Calculated properties

compound, symmetry, case, method, theoretical energy band gap [eV], observed
anhydrous lithium hydroxide (LiOH), "P4/nmm, No. 129", "two-dimensional structure, 3 layers", HSE06@PBE, 5.52, -
HfTaSSe3, Cm, "sheet, 2 layers", vdW-DF, 0.00, -
rock-salt calcium monotelluride, -, -, HSE06, 2.25, optical gap 4.1 eV
corundum-type In2O3, R-3c, -, LDA, 1.10, "band gap 3.0 eV (corundum type, approximate)"